First-principles data

r²SCAN run on Fe2TaSi (space group Fm-3m) finished: density = 10.73 g/cm³, cohesive energy = 5.78 eV/atom, states at Fermi level = 0.26 per eV per atom
RPBE run on LaCuSn (10-12) surface (space group P6_3/mmc) finished: adsorption energy of H by RPBE = -0.78 eV
r²SCAN+rVV10 run on AlF3 (space group P6/mmm), (10-10) surface finished: ionization potential = 10.5 eV
HSE06 run on NaBaP (space group P-62m) finished: calculated band gap = 1.6 eV
learned potential, on a structure that it relaxed and DFT didn't run on ZrCuSiAs (001) surface (space group P4/nmm) finished: adsorption energy of H by a learned potential, on a structure that it relaxed and DFT didn't = -0.52 eV, adsorption energy of CH3 by a learned potential, on a structure that it relaxed and DFT didn't = 0.16 eV, adsorption energy of H less that of CH3 by a learned potential, on a structure that it relaxed and DFT didn't = -0.68 eV
r²SCAN run on ErBe2Si2 (space group I4/mmm) finished: volume = 14 Å³/atom
PBEsol ΔSCF, scaled to measurement run on Ca2(PF6)2ClF (space group P-1) finished: energy of Ce³⁺'s lowest 4f-5d absorption = 4.43 eV, energy of Ce³⁺'s 5d-4f emission = 4.26 eV
VASP (PBEsol with hybrid band edges) run on Ge, doped with 10^20.45 cm⁻³ Ga, grown at 450 °C finished: log10 of the holes per cm³ = 20.45, acceptor level = 0.00817 eV
GGA-PBEsol run on BaSi4O9 (space group P-6c2) finished: density = 3.80 g/cm³
r²SCAN+rVV10 run on TlZn2Ga3S8 (space group P-4) finished: magnetic moment = 0.0 μB/atom
r²SCAN run on RbCaH3 (space group Pm-3m) finished: calculated band gap = 3.8 eV
r²SCAN run on lithium zinc chloride (space group I4/mmm) finished: volume = 19 Å³/atom [experimental value: Li2ZnCl4 (Fd-3m): volume = 19.77 Å³/atom (diffraction)]